crystal; symmetry; case; theory; remark; result; measured
In2Li2S6Si; #9; -; HSE; -; "a-axis lattice constant 12.18 Å; b 7.096 Å; c-axis lattice parameter 12.15 Å"; a = 12.074, b = 7.022, c = 12.08 Å (single crystal, 296 K, single-crystal diffraction, on the paper's own axes)
tetragonal zircon BiVO4; I41/amd; Co substituting for V, 1 in 6; r²SCAN; -; "a-axis lattice constant 7.268 Å; c-axis lattice parameter 6.456 Å; mean distance between the dopant and its 4 nearest neighbours 1.746 Å; volumetric strain based on volume per atom -0.732 %"; -
InAl4PSb4; I-4; -; r²SCAN; -; "a-axis lattice constant 9.634 Å; c-axis lattice parameter 6.104 Å; density 4.342 g cm⁻³; mean nearest-neighbour distance 2.554 Å; min. internuclear distance 2.412 Å"; -
W2STe3; Pm; -; r2SCAN+D3(BJ); -; "a-axis lattice constant 6.138 Å; b 3.407 Å; c-axis lattice parameter 14.21 Å; density 8.768 g cm⁻³; mean nearest-neighbour distance 2.608 Å; cell angle beta (conventional cell) 94.12 deg"; -
C2TaTi; #99; Pb_Ta (site 1 of 3), sublattice concentration 1/12; r²SCAN; -; "a-axis lattice constant 3.135 Å; c-axis lattice parameter 13.25 Å; mean distance between the dopant and its 6 nearest neighbours 2.310 Å; volumetric strain based on volume per atom 1.771 %"; -
Ru2TaTi3; #123; -; r²SCAN; -; "a-axis lattice constant 3.070 Å; c-axis lattice parameter 9.804 Å"; -
S2Sb; -; sheet; HSE; doubtful: the cell's symmetry or starting geometry may have kept it from a lower structure; "a-axis lattice constant 3.928 Å; b 13.77 Å"; -
Ge3S2Se2Sn; #8; -; GGA-PBEsol; -; "a-axis lattice constant 6.768 Å; b 3.899 Å; c-axis lattice parameter 13.27 Å; density 5.381 g cm⁻³; mean nearest-neighbour distance 2.660 Å; avg. distance from Se to its 3 NNs 2.677 Å"; -